Simulation summary

RbLuMnSe3 (Cmcm) by r²SCAN linear response -> magnon bandwidth by linear response 32 meV, Curie-Weiss temperature by linear response -339 K, magnon speed by linear response 20.0 km/s
ThFeAsN (P4/nmm) by r²SCAN linear response -> magnon bandwidth by linear response 294 meV, Curie-Weiss temperature by linear response -1080 K, magnon speed by linear response 103.9 km/s, mean-field Néel temperature by linear response 547 K
SrYFeO4 (Pmma) by r²SCAN linear response -> magnon bandwidth by linear response 132 meV, Curie-Weiss temperature by linear response -1148 K, magnon speed by linear response 49.8 km/s
BaFe2Se3 (Amm2) by r²SCAN linear response -> magnon bandwidth by linear response 310 meV, Curie-Weiss temperature by linear response 186 K, magnon speed by linear response 42.9 km/s, mean-field Néel temperature by linear response 1345 K; vs measured: BaFe2Se3 (Pnma): highest magnon energy 198 meV (the centre of the highest band, at 5 K, by inelastic neutron scattering, on a powder)
La2NiMnO6 (P2_1/c), transition: Curie by r²SCAN+U linear response -> magnon bandwidth by linear response 197 meV
TbFeO3 (Pnma) by r²SCAN linear response -> magnon bandwidth by linear response 96 meV, Curie-Weiss temperature by linear response -780 K, magnon speed by linear response 33.4 km/s; vs measured: Curie-Weiss temperature -138.6 K (Curie-Weiss fit, magnetic susceptibility)
VIrAs (Pnma) by r²SCAN linear response -> magnon bandwidth by linear response 229 meV, Curie-Weiss temperature by linear response -865 K, magnon speed by linear response 71.7 km/s
KFeO2 (I-42d) by r²SCAN linear response -> magnon bandwidth by linear response 172 meV, Curie-Weiss temperature by linear response -1422 K, magnon speed by linear response 52.2 km/s, mean-field Néel temperature by linear response 1512 K
AgFePdF6 (Pmma) by r²SCAN linear response -> magnon bandwidth by linear response 336 meV, Curie-Weiss temperature by linear response -521 K, magnon speed by linear response 39.3 km/s
Ca2CuO2Cl2 (I4/mmm) by r²SCAN linear response -> magnon bandwidth by linear response 527 meV, Curie-Weiss temperature by linear response -274 K, magnon speed by linear response 169.3 km/s, mean-field Néel temperature by linear response 462 K; vs measured: highest magnon energy 320 meV (at 15 K, by resonant inelastic x-ray scattering, on a single crystal)
Ca2CuO2Br2 (I4/mmm) by r²SCAN linear response -> magnon bandwidth by linear response 527 meV, Curie-Weiss temperature by linear response -278 K, magnon speed by linear response 169.5 km/s, mean-field Néel temperature by linear response 461 K
Sr2CrTcO6 (I4/m) by r²SCAN linear response -> magnon bandwidth by linear response 195 meV, Curie-Weiss temperature by linear response 683 K, spin-wave stiffness by linear response 932 meV Å², mean-field Curie temperature by linear response 683 K
Sr2MnP2 (Cmc2_1) by r²SCAN linear response -> magnon bandwidth by linear response 33 meV, Curie-Weiss temperature by linear response -368 K, magnon speed by linear response 17.3 km/s
CsFeSnSe3 (Fmmm) by r²SCAN linear response -> magnon bandwidth by linear response 186 meV, Curie-Weiss temperature by linear response -1654 K, magnon speed by linear response 82.6 km/s
BaReO3 (Pm-3m) by r²SCAN linear response -> magnon bandwidth by linear response 348 meV, Curie-Weiss temperature by linear response -1110 K, magnon speed by linear response 122.0 km/s
KFeF3 (Cmmm) by r²SCAN linear response -> magnon bandwidth by linear response 36 meV